Computed values

When monoclinic BaSrTi₂O₆ (BST50) (Cm, monoclinic) ((001) plane strained biaxially by +1.5%) is calculated with PBE0, the computed energy band gap is 4.4 eV. Experimentally, BaSrTi2O6 (alloy, Pm-3m) has a band gap of 3.46 eV (film, optical absorption edge).
We ran MACE-MPA-0 (machine-learned potential) on trigonal ordered Hg₀.₂₅Zn₀.₇₅O (P3m1, trigonal) and found that its lowest zone-center optical phonon frequency (negative if imaginary) is 22.23 1/cm.
We ran HSE06@PBE on a two-dimensional crystal of TlGaS₂ (thallium gallium disulfide) (constrained to the TlGaSe₂ lattice) (remark: doubtful) and found that its E_vac − E_CBM is 4.8 eV.
When CuAl2-type Ta₂Ni is calculated with WC, the electronic density of states near the Fermi level (within about 0.2 eV) is 0.991 states/eV per atom.
When IrCoNi2Si4 (Pm) is calculated with DFT (PBEsol), the computed energy band gap is 0.0 eV.
We ran DFT (PBEsol) on tetragonal TaI₄ (tantalum tetraiodide) (P4/mcc, tetragonal) and found that its mean atomic volume is 44 Å³/atom.
We ran r2SCAN+D3(BJ) on rhombohedral CdMgSn₂O₆ (R3, rhombohedral) ((11-20) plane strained biaxially by +1.2%) and found that its hole effective mass (harmonic mean over directions) is 2.292 mₑ.
We ran PET-OMAD-S (machine-learned potential) on InSb (Immm) (-0.5% biaxial strain in the (100) plane) and found that its strain energy per atom is 0.380 meV per atom and its mean in-plane stress (negative in compression) is -0.460 GPa.
We ran vdW-DF-cx on trigonal TaSnPtS₆ (P3m1, trigonal) and found that its mean atomic volume is 20 Å³/atom.
When monoclinic AuAlSSe (Cc, monoclinic) is calculated with PET-MAD-S 1.6+D3(BJ) (machine-learned potential), the formation enthalpy is -0.7 eV atom⁻¹.
When trigonal PtOTe (P3m1, trigonal) is calculated with DFT (PBE), the formation enthalpy is -0.2 eV atom⁻¹.
We ran DFT (PBE) on tetragonal Ag₂PbGeSe₄ (I-4, tetragonal) and found that its formation enthalpy is -0.2 eV atom⁻¹.
We ran DFT (PBEsol) on rhombohedral Y₂InGaO₆ (R3, rhombohedral) (at 4 gigapascals) (remark: doubtful) and found that its hole effective mass (harmonic mean over directions) is 2.770 mₑ.
We ran DFT (PBEsol) on WTaSe2Te2 (P3m1) (remark: doubtful: it includes the strain energy of another functional's geometry) and found that its formation enthalpy is -0.4 eV atom⁻¹.
When tetragonal ordered Cs₀.₅Na₀.₅F (P4/mmm, tetragonal) is calculated with PBE+D3 (remark: doubtful), the hole effective mass (harmonic mean over directions) is 1.450 mₑ.
When trigonal Sc₂Ge₂Te₅ (P-3m1, trigonal) ((0001) plane strained biaxially by +1.6%) is calculated with LDA (VWN), the computed energy band gap is 0.7 eV.
We ran PBE+D3(BJ) on cristobalite-type BAsO4 (I-4) (+3% biaxial strain in the (001) plane, other dimensions held) and found that its strain energy per atom is 6.840 meV per atom and its mean in-plane stress (negative in compression) is 3.012 GPa.
When Hf2WMo3N6 (P3m1) (+0.8% uniaxial strain along [0001]) is calculated with DFT (PBEsol), the mean atomic volume is 10 Å³/atom.
We ran DFT (PBE) on orthorhombic Ti₂YAl₃O₉ (Cmmm, orthorhombic) and found that its formation enthalpy is -2.6 eV atom⁻¹.
When cubic BaZrO3 (Pm-3m) is calculated with GW (G0W0@LDA), the computed direct gap E_g,dir is 5.156 eV. Experiment gives it a smallest direct gap of 4.86 eV (cubic perovskite, UV-visible transmittance).
When orthorhombic HgCrSbO₄ (Pnma, orthorhombic) is calculated with PBE+U, the a is 11.40 Å, the unit-cell parameter b is 6.827 Å and the unit cell dimension c is 5.978 Å.
When Cd4Mg3ZnTe8 (I-4m2) (at 0.5 GPa) is calculated with mBJ, the computed direct gap E_g,dir is 2.346 eV.
When Mo6GaP (Pm-3) is calculated with PET-OMAD-S (machine-learned potential), the speed of sound (longitudinal, polycrystalline) is 6.534 km s⁻¹, the shear sound speed (polycrystalline) is 3.612 km s⁻¹ and the θ_D from elastic constants is 492.5 K.
We ran DFT (PBE) on HfZr2TiO8 (I-42m) and found that its hole effective mass (harmonic mean over directions) is 1.647 mₑ.
When a two-dimensional crystal of CdPbO₂ (in-plane strain: -1%, biaxial) is calculated with MS2 (remark: doubtful), the E_vac − E_CBM is 2.5 eV.
We ran PET-OMat-S (machine-learned potential) on orthorhombic VNiGeSi (Pmn2₁, orthorhombic) and found that its mean atomic volume is 13 Å³/atom.
We ran Stillinger-Weber (force field) on tetragonal ordered HgSe₀.₂Te₀.₈ (I-4, tetragonal) (remark: without LO-TO splitting) and found that its highest optical phonon frequency at Γ is 200 1/cm.
When rhombohedral Cs₂LiScCl₆ (R-3m, rhombohedral) is calculated with r2SCAN meta-GGA, the a is 7.309 Å, the unit cell dimension c is 35.96 Å, the mass per unit volume is 3.177 g/cm3 and the nearest-neighbor distance averaged over all atoms is 2.734 Å. Experimentally, Cs2LiScCl6 (R-3m) has a = 7.296, c = 35.989 Å (diffraction).
We ran PET-OMAD-S (machine-learned potential) on rhombohedral Ag₃CuCl₂Br₂ (R-3m, rhombohedral) (remark: without LO-TO splitting) and found that its highest optical phonon frequency at Γ is 209 1/cm.
We ran HSE06@PBE on hexagonal La₂Si₃O₉ (P6₃/m, hexagonal) (remark: doubtful) and found that its computed energy band gap is 6.7 eV.
When trigonal Cu₂Al₃ (P-3m1, trigonal) is calculated with DFT (PBE), the lowest zone-center optical phonon frequency (negative if imaginary) is 116.8 1/cm.
We ran DFT-LDA on rhombohedral SiC (silicon carbide) (R-3m, rhombohedral) and found that its computed direct gap E_g,dir is 1.760 eV. Experiment gives SiC (3C, F-43m) a smallest direct gap of 6.0 eV (298 K).